DFT results

* K2NaAlF6 (space group Fm-3m): DD-RSH-CAM theoretical energy gap 14.28 eV
* CsCl-type cerium monotelluride: PBE theoretical energy gap 0.00 eV
* orthorhombic tin(II) bromide iodide (SnIBr) (space group Pnma, orthorhombic): r2SCAN+rVV10 theoretical energy gap 2.53 eV
* orthorhombic PaNiGe (space group Pnma, orthorhombic): r2SCAN theoretical energy gap 0.00 eV
* B2 caesium iodide: DD-RSH-CAM with spin-orbit coupling theoretical energy gap 6.12 eV; vs experimental value: band gap = 6.14 eV (9 K, three-photon spectroscopy)
* orthorhombic BaWON2 (space group Cmc2_1, orthorhombic): HSE06 theoretical energy gap 1.82 eV
* monoclinic Sr3TcO6 (space group P2_1/c, monoclinic): PBE theoretical energy gap 0.00 eV
* trigonal BaMg2TeO6 (space group P-31c, trigonal): r2SCAN theoretical energy gap 4.14 eV
* orthorhombic YSI (space group Pmmn, orthorhombic): HSE06 theoretical energy gap 3.53 eV
* rhombohedral K2MgSc2S5 (space group R3m, rhombohedral): HSE06 theoretical energy gap 2.43 eV
* tetragonal potassium dichloroiodate(I) (KICl2) (space group P4/mmm, tetragonal): HSE06 theoretical energy gap 2.11 eV
* orthorhombic lead fluoride iodide (PbIF) (space group Pnma, orthorhombic): r2SCAN theoretical energy gap 3.19 eV
* hexagonal Li3SCl (space group P6_3mc, hexagonal): HSE06 theoretical energy gap 5.06 eV
* rock-salt europium(II) telluride: PBE theoretical energy gap 0.00 eV; vs experimental value: band gap = 2.0 eV
* spinel cadmium dichromium tetraoxide: PBE theoretical energy gap 1.30 eV
* KBS2 (space group Immm): HSE06 theoretical energy gap 3.05 eV